DFT results

We ran DFT (r2SCAN) on LiCoNi2 in Fm-3m and found that its V/N is 10.8 Å³ per atom.

When MgZn3Se4 in P-43m is calculated with DFT (r2SCAN), the calculated band gap is 2.13 eV.

When U4Co3Ni in P-4m2 is calculated with DFT (r2SCAN), the heat of formation is -0.22 eV atom⁻¹.

When Zr3Mo2Co2Si2 in P21 is calculated with DFT (r2SCAN), the mass per unit volume is 7.30 g cm⁻³, the energy relative to the most stable decomposition products is 78 meV atom⁻¹, the cohesive energy per atom is 5.75 eV atom⁻¹ and the electronic DOS g(EF) is 0.75 per eV per atom.

We ran DFT (r2SCAN) on Ag2RhHfO5 in P63mc and found that its heat of formation is -1.38 eV atom⁻¹.

Measurements on SiO2 (Fd-3m) find a volume of 15.04 Å³/atom (diffraction). When β-cristobalite SiO2 in Fd-3m is calculated with hybrid DFT (HSE06), the V/N is 16.9 Å³ per atom.

We ran DFT (r2SCAN) on a (0001)-oriented SbO2 surface in R3m (remark: may be polar) and found that its specific surface energy is 0.52 J m-2.

We ran r2SCAN+U on Ti6VTc3O20 in I41md and found that its energy of the lowest non-ferromagnetic order relative to the ferromagnetic state is -47 meV per magnetic atom.

When a (101)-oriented InRhO2(OH)2 surface in Pm is calculated with r2SCAN+rVV10 (remark: may be polar), the specific surface energy is 1.49 J m-2.

We ran DFT (r2SCAN) on a (100)-oriented LuTaRu4Sn2 surface in P4/mmm and found that its specific surface energy is 2.08 J m-2.

We ran DFT (r2SCAN) on alpha-NbO2 and found that its net magnetic moment μ is 0.00 μ_B/atom.

We ran r2SCAN+rVV10 on YMg2O2(PO4) in C2/c and found that its V/N is 12.0 Å³ per atom.

We ran DFT (r2SCAN) on the (10-11) surface of CaSiO3 in R-3 and found that its specific surface energy is 0.38 J m-2.

When the (110) surface of K2BaSnTe4 in I-42m is calculated with r2SCAN+rVV10, the specific surface energy is 0.34 J m-2.

We ran r2SCAN0 on CsPO3 in P-421c and found that its calculated band gap is 8.30 eV.

When SrGePN3 in Pna21 is calculated with r2SCAN+rVV10, the V/N is 13.4 Å³ per atom.

In experiments on ScPO4 (I41/amd), the volume is 10.43 Å³/atom (diffraction). We ran DFT (r2SCAN) on scheelite-type ScPO4 and found that its V/N is 9.6 Å³ per atom.

We ran DFT (r2SCAN) on a (101)-oriented RbK2LiGe2Si2 surface in Pnma and found that its specific surface energy is 0.32 J m-2.

We ran r2SCAN+U on Ba(VO)2(PO4)2·4H2O in P-1 and found that its calculated minimum direct energy gap is 2.32 eV.

When CsSb in P21/c is calculated with r2SCAN+rVV10, the incompressibility is 15 GPa.

When GeTa2O7 in C2/c is calculated with r2SCAN+rVV10, the heat of formation is -2.72 eV atom⁻¹.

We ran DFT (r2SCAN) on MgNpTiO6 in P-31c and found that its mass per unit volume is 6.57 g cm⁻³ and its cohesive energy per atom is 6.17 eV atom⁻¹.

We ran r2SCAN+rVV10 on Ga2SiTe5 in P42/m and found that its heat of formation is -0.25 eV atom⁻¹.

We ran DFT (r2SCAN) on NaPF6 in Fm-3m and found that its net magnetic moment μ is 0.00 μ_B/atom.